PBE gives HfZr5Ti4Si6 (Amm2) (+3% biaxial strain in the (001) plane) an a of 5.481 Å, a b-axis length of 13.88 Å, a c lattice constant of 7.680 Å, a crystallographic density Dx of 5.653 g/cc, a mean distance to the closest neighbouring atom of 2.712 Å and a shortest Si–neighbor distance in the first coordination shell of 2.695 Å.
MACE-MPA-0 (machine-learned potential) predicts that O3RuSr (I4/mcm, #140) has a cell volume per atom of 12.5 A^3/atom. Experimentally, O3RuSr (Pnma) has a volume of 12.08 Å³/atom (diffraction).
PBEsol gives BrClCsIPb (Pmmm, #47) a ΔHf of -1.37 eV per atom.
EAM (force field) predicts that Ti2CoCu (P4/mmm) has an elastic stiffness c44 of 86.21 GPa, a Hill-averaged Poisson ratio of 0.378, a polycrystalline longitudinal sound velocity of 5.134 km s⁻¹, a polycrystalline shear wave velocity of 2.273 km s⁻¹ and a Debye characteristic temperature from elastic data of 313.7 K.